First-principles data

| Compound | Space group | System | Functional | Remark | Volume per atom [A^3/atom] | experiment |
|---|---|---|---|---|---|---|
| Cd3Mg3S5Te | P3m1 | - | MACE-MPA-0 (machine-learned potential) | - | 26 | - |
| Ti5Ru | P4/mmm | - | PET-MAD-S 1.6 (machine-learned potential) | - | 17 | - |
| cubic TiS2 | Fd-3m | - | SevenNet-0 (machine-learned potential) | - | 20 | TiS2 (C2/m): volume = 39.12 Å³/atom (diffraction) |
| ordered Ge0.375Si0.625 | R3m | -0.8% [0001] uniaxial strain | HSE12s | - | 21 | - |
| Pt3SSe5 | R3 | - | optB88-vdW | - | 21 | - |
| MnFe2Ge | Fm-3m | - | DFT-HSE06 | doubtful | 14 | - |
| Al5Bi2AsSe3 | Pmm2 | - | DFT-r2SCAN | - | 28 | - |
| PbSiGe2 | C2/m | - | DFT-PBEsol | - | 26 | - |